Computed values

TiNb3CN3 (R3m), -4.5% biaxial strain in the (10-10) plane by rev-vdW-DF2 => DOS within ~0.2 eV of EF 0.377 states/eV per atom
Al₃Ga₄N₄As₃ (#44) by MACE-MPA-0 (machine-learned potential) (remark: doubtful: it relaxed to a cell whose proportions differ from the given one's by over 8%) => shear modulus (VRH average) 37.64 GPa, Young's modulus (Voigt–Reuss–Hill average) 99.72 GPa, ν_VRH 0.325, empirically estimated Vickers hardness 5.683 GPa, longitudinal sound velocity vl (polycrystalline) 5.475 km s⁻¹, isotropic aggregate VS 2.789 km s⁻¹
TaNbS5 (P4/nmm) by GGA-PBEsol => theoretical density 4.115 g cm⁻³, mean nearest-neighbour distance 2.251 Å, length of lattice vector a 8.473 Å, c 4.880 Å, mean first-shell distance at the S site 2.329 Å
FePt₃ (#166), lattice fixed to that of MoPt₃ by r²SCAN => total magnetic moment per atom 1.02 μB per atom [observed: unstrained Fe0.25Pt0.75 (alloy, Fm-3m): saturation moment per atom 0.94 μB (4.2 K, magnetization)]
C₁₇H₁₅NO₄ (#1), +1% equibiaxial strain in (001) by B3LYP => calculated smallest direct gap 3.708 eV
MgSn₂As₂ (#166) by PET-MAD-S 1.6 (machine-learned potential) (remark: without LO-TO splitting) => highest phonon wavenumber at q = 0 (without LO–TO splitting) 202 cm⁻¹
Mn12Si5 (R32) by BEEF-vdW (remark: doubtful: it includes the strain energy of another functional's geometry) => E_f -0.26 eV atom⁻¹
RbCN₅O₂ (#9) by HSE => cell volume per atom 15.9 Å3/atom [observed: volume 14.79 Å³/atom (100 K, diffraction)]